Calculated properties

When Ba2IrInO6 [C2/m] is calculated with MACE-MPA-0 (machine-learned potential), the mean atomic volume is 14.5 Å^3/atom. Experimentally, Ba2IrInO6 (P-3m1) has a volume of 14.56 Å³/atom (diffraction). When C13H11Br2N2Sb [Cm] (+2% biaxial strain in the (001) plane) is calculated with LDA (remark: doubtful), the direction-averaged hole mass mh (harmonic mean) is 7.246 m_e. When Zr₈Ni [I4/mmm] is calculated with r²SCAN, the electronic DOS in a window of about ±0.2 eV centered on the Fermi energy is 1.371 states/eV per atom. We ran PET-OMat-S (machine-learned potential) on FeCo₈ [I4/mmm] (uniaxial [100] strain of +2%) and found that its mean atomic volume is 11.1 Å^3/atom.